compound	space group	case	method	remark	result	experimental value
Mg2Hg3O5	Imm2	-	DFT-r2SCAN	-	density 8.251 g/cm³; mean distance to the nearest neighbour 2.029 Å; lattice constant a 3.386 Å; lattice constant b 18.24 Å; lattice constant c 4.760 Å; mean distance from the Hg site to its 4 nearest neighbours 2.287 Å	-
D019 Fe3Sn	P63/mmc	-	DFT (LDA)	-	density of states within about 0.2 eV of the Fermi level 0.748 states/eV per atom; spin polarisation near the Fermi level -11.23 %; largest spin moment on one atom 2.201 μB	ordered moment = 2.27 μB (single crystal, for Fe, 2 K, SQUID saturation magnetisation per Fe)
MnPS3	C2/m	+0.8% biaxial strain parallel to (001)	DFT (LDA)	-	computed band gap 0.88 eV	unstrained MnPS3 (monoclinic, C2/m): optical gap = 3.0 eV
WGe2	I4/mmm	at a pressure of 4.5 GPa	DFT-PBEsol	-	lattice constant a 3.282 Å; lattice constant c 8.135 Å; density 12.48 g/cm³; mean distance to the nearest neighbour 2.662 Å; shortest distance from Ge to its first shell of neighbours 2.657 Å; longest distance from Ge to its first shell of neighbours 2.739 Å	WGe2 (MoSi2 type, I4/mmm) at ambient pressure: density = 12.1 g/cm³ (X-ray density, Ge-rich limit of homogeneity range, X-ray powder diffraction); WGe2 (β, MoSi2 type, I4/mmm): a = 3.32, c = 8.192 Å (synthesised at high pressure)
La2Mn2N3Cl3	P-6m2	lattice parameters set to In2Mn2N3Cl3 values	DFT-HSE06	-	net moment 0.72 μB/atom	-
B5P3As2	R3m	under uniaxial strain of +3% in the [0001] direction, other dimensions fixed	DFT-PBEsol	-	computed smallest direct gap 2.562 eV	-
In3AsSb2	P3m1	-	DFT-r2SCAN	doubtful	density of states within about 0.2 eV of the Fermi level 0.019 states/eV per atom	-
W2CuPt	Pmm2	-	WC	doubtful: it includes the strain energy of another functional's geometry	energy of formation 0.03 eV/atom	-
TiVO4	P21/m	-1.5% biaxial strain parallel to (100)	DFT-PBE	-	lattice constant a 5.981 Å; lattice constant b 3.656 Å; lattice constant c 8.886 Å; density 2.784 g/cm³; mean distance to the nearest neighbour 1.794 Å; shortest distance from V to its first shell of neighbours 1.704 Å	-
Ti5Se4	I4/m	+1.5% biaxial strain in the (001) plane	DFT-PBE	-	density of states within about 0.2 eV of the Fermi level 0.792 states/eV per atom; energy relative to the unstrained cell 4.386 meV/atom; mean in-plane stress, positive in tension 2.363 GPa	-
TaGe2Sb	R3m	+3% biaxial strain in the (0001) plane	r2SCAN+rVV10	-	volume 21.5 Å³/atom	-
WRu3O8	P2/m	+4.5% biaxial strain in the (001) plane, other dimensions held	DFT-PBEsol	-	energy relative to the unstrained cell 71.45 meV/atom; mean in-plane stress, positive in tension 22.17 GPa	-
Pb2SSe	C2/m	-	PET-OMat-S (machine-learned potential)	-	shear modulus (Hill average) 24.50 GPa; Young's modulus (Hill average) 63.01 GPa; Poisson's ratio (Hill average) 0.286; longitudinal speed of sound in a polycrystal 3.269 km/s; transverse speed of sound in a polycrystal 1.790 km/s; elastic Debye temperature 194.5 K	-
ZnGe2Sn3O6	P4mm	-	DFT (LDA)	-	computed smallest direct gap 1.281 eV	-
Sb4SSe5	-	two-dimensional (2D) nanosheet	HSE06@PBE	-	computed smallest direct gap 1.196 eV	-
WMo3O12	-	two-dimensional (2D) nanosheet	DFT-PBE	-	mean electron mass 0.35 m_e	-